{"formula": "SnHgSeTe", "sg": "Pm, no. 6", "case": "Hg-site In (In_Hg) (next to 1 Se and 5 Te), biaxial ε∥ = -1.6% on (100) ≡ {100}_tet, doping level 1/8", "xc": "LDA", "electronic density of states near the Fermi level (within about 0.4 eV) [states/eV per atom]": 0.354}
{"formula": "ordered Zr0.5Ti0.5Si", "sg": "Pmn2_1, no. 31", "case": "(100) facet, d_slab = 3.7 Å", "xc": "PBEsol", "work function φ [eV]": 4.08}
{"formula": "ordered Ga0.6Al0.4P", "sg": "Cm, no. 8", "case": "neutral Al vacancy (V_Al) (site 2 of 2), 30-atom host supercell, chemical potentials taken from the elemental phases", "xc": "LDA", "remark": "doubtful: it includes the strain energy of another functional's geometry", "formation energy [eV]": 4.99}
{"formula": "WMo3Se4Te4", "sg": "Imm2, no. 44", "xc": "HSE06@PBE", "calculated largest energy gap near the Fermi level [eV]": 1.120, "calculated energy separation between the highest filled and lowest empty states [eV]": 1.120}
{"formula": "GaN", "sg": "P63mc", "case": "Mn substituting for Ga, under +4.5% of biaxial strain in the (0001) plane, 1 in 18", "xc": "PBE", "substitution energy E_sub [eV]": 1.41}
{"formula": "AuCu I", "case": "Cu-site Ag (Ag_Cu), 12.5% Ag doping", "xc": "revPBE", "electronic density of states near the Fermi level (within about 0.4 eV) [states/eV per atom]": 0.271}
{"formula": "ordered CdS0.5Se0.5", "sg": "P1, no. 1", "case": "S-site P (P_S) (site 1 of 3), 1/6 substitution", "xc": "PBEsol", "substitution energy E_sub [eV]": 2.20}
{"formula": "L12 FeNi3", "xc": "SCAN", "electronic density of states near the Fermi level (within about 0.4 eV) [states/eV per atom]": 0.593, "spin polarisation near the Fermi level [%]": -55.16, "largest local magnetic moment (spin contribution) [Bohr magnetons]": 3.198, "experiment": "ordered moment 2.97 μB (Cu3Au type, for Fe, ordered, neutron diffraction)"}
{"formula": "cristobalite-type germanium dioxide", "sg": "P4_12_12, no. 92", "case": "(001) facet, d_slab = 5.4 Å", "xc": "PBEsol", "average nearest-neighbor distance [Å]": 1.701, "distance between the top and bottom atomic planes of the slab [Å]": 4.994, "shortest interatomic distance [Å]": 1.630}
{"formula": "CoAgSn2", "sg": "Pmn2_1, no. 31", "case": "(010) facet, d_slab = 20.7 Å", "xc": "WC", "remark": "doubtful: it includes the strain energy of another functional's geometry", "surface formation energy [J/m²]": 0.89}
{"formula": "silicon diselenide", "sg": "Ibam, no. 72", "xc": "PBE+D3(BJ)", "cell length a [Å]": 5.855, "b-axis lattice constant [Å]": 9.481, "c [Å]": 5.838, "experiment": "a = 6.003 Å (quoted from Pearson's Handbook, on the paper's own axes)"}
{"formula": "CaCu5-type lanthanum pentanickel", "xc": "SCAN", "remark": "doubtful: it includes the strain energy of another functional's geometry", "enthalpy of formation [eV/atom]": -0.25, "experiment": "formation enthalpy -161.4 kJ/mol, or -0.2788 eV/atom (298 K, Al solution calorimetry)"}
{"formula": "ordered CrI0.5Cl2.5", "case": "two-dimensional structure", "xc": "r2SCAN", "remark": "doubtful: it includes the strain energy of another functional's geometry", "mixing energy relative to isostructural CrCl3 and CrI3 sheets [meV atom⁻¹]": 13.13}
{"formula": "3C-gallium phosphide", "case": "(110) facet, d_slab = 3.9 Å", "xc": "PBE", "CBM depth below vacuum [eV]": 3.70, "experiment": "electron affinity 3.74 eV ((110) face, photoemission ionisation energy less the band gap)"}
{"formula": "TiTaC2", "sg": "R-3m, no. 166", "case": "(11-20) facet, d_slab = 6.2 Å", "xc": "PBEsol", "surface formation energy [J/m²]": 3.84}
{"formula": "Ti3Ta2NbC6", "sg": "P2/m, no. 10", "xc": "PBEsol", "enthalpy of formation [eV/atom]": -0.85}
{"formula": "Sb2Se2Te", "case": "sheet", "xc": "LDA", "ionisation energy [eV]": 5.74}
{"formula": "hcp Sc", "sg": "P63/mmc", "xc": "LDA", "atomic volume [Å^3/atom]": 22.9, "experiment": "volume 25.00 Å³/atom (diffraction)"}
{"formula": "Al4PAs2Sb", "sg": "R3m, no. 160", "case": "(11-20) facet, d_slab = 10.2 Å", "xc": "PBE", "ionisation energy [eV]": 5.00}
{"formula": "Si3C", "sg": "R3m, no. 160", "case": "(11-20) facet, d_slab = 16.5 Å", "xc": "LDA", "electronic density of states near the Fermi level (within about 0.2 eV) [states/eV per atom]": 0.224}
{"formula": "KLaMg2O4", "sg": "P4/mmm, no. 123", "xc": "PBE", "calculated VBM–CBM gap [eV]": 1.08}
{"formula": "PtFeCoNi5", "sg": "Immm, no. 71", "xc": "PET-OMat-S (machine-learned potential)", "Voigt–Reuss–Hill shear modulus [GPa]": 93.33, "VRH Young's modulus [GPa]": 241.6, "highest phonon frequency at q = 0 for the cell used in the calculation [cm^-1]": 283.4, "PtFeNi6–PtFeCo6 mixing energy (Fm-3m endmembers as reference) [meV atom⁻¹]": 1.433}
{"formula": "γ-iron disilicide", "xc": "RPBE", "electronic density of states near the Fermi level (within about 0.2 eV) [states/eV per atom]": 0.812, "avg. Fermi velocity vF [10⁵ m/s]": 4.257, "spin polarisation near the Fermi level [%]": -7.20, "largest local magnetic moment (spin contribution) [Bohr magnetons]": 0.305}
{"formula": "In2ScAlO6", "sg": "P-6m2, no. 187", "case": "neutral antisite In on the Al sublattice (In_Al), 40-atom host supercell, chemical potentials taken from the elemental phases", "xc": "PBE", "remark": "doubtful: it includes the strain energy of another functional's geometry", "formation energy [eV]": 4.19}